[HSE06@PBE] Ga2AlSb3 [Pm]: calculated smallest direct gap = 0.936 eV
[HSE06@PBE] YInGa4N6 [Cm, No. 8], +3.6% biaxial strain in the (010) plane: calculated smallest direct gap = 2.057 eV
[GLLB-SC] PbSnO2, isolated sheet: calculated smallest direct gap = 4.759 eV
[HSE06@PBE] SnGe4SiN8 [Pm], -2.4% uniaxial strain along [100]: calculated smallest direct gap = 3.369 eV
[HSE06@PBE] ZnSiN2 [R3m, No. 160], -2.25% uniaxial strain along [11-20]: calculated smallest direct gap = 2.164 eV
[DFT-PBE] SnGeSi2O8 [C2, No. 5], +2% biaxial strain in the (010) plane: calculated smallest direct gap = 3.296 eV
[HSE06@PBE] ZnSnS2 [P-6m2]: calculated smallest direct gap = 1.301 eV
[HSE06@PBE] ZrHf2SSe5 [P3m1, No. 156], +1% uniaxial strain along [0001], other dimensions held: calculated smallest direct gap = 2.155 eV
[HSE06@PBE] MgZn2O3 [P3m1]: calculated smallest direct gap = 2.999 eV; vs experimental value: MgZn2O3 (alloy, P63mc): band gap 3.99 eV (film, optical transmission)
[DFT-PBE] MgGeSn2O6 [R3, No. 146]: calculated smallest direct gap = 2.123 eV
[PBE0@PBE] Al4P2AsSb [Cm, No. 8], +3% uniaxial strain along [010], other dimensions held: calculated smallest direct gap = 2.292 eV
[PBE0@PBE] CdPbSSe [R3m], +1% biaxial strain in the (11-20) plane: calculated smallest direct gap = 1.949 eV
[HSE06@PBE] BaSnZr2O6 [Pmm2, No. 25], -1.2% biaxial strain in the (010) plane: calculated smallest direct gap = 4.150 eV
[DFT (LDA)] ScAlO3 [R3c, No. 161], at 4 GPa: calculated smallest direct gap = 4.893 eV
[GW (G0W0 from PBEsol)] GeSiO4 [Cmmm], +2% uniaxial strain along [010]: calculated smallest direct gap = 4.875 eV
[DFT-PBEsol] Cd3Se2Te [Cmc21], +1% biaxial strain in the (010) plane: calculated smallest direct gap = 0.220 eV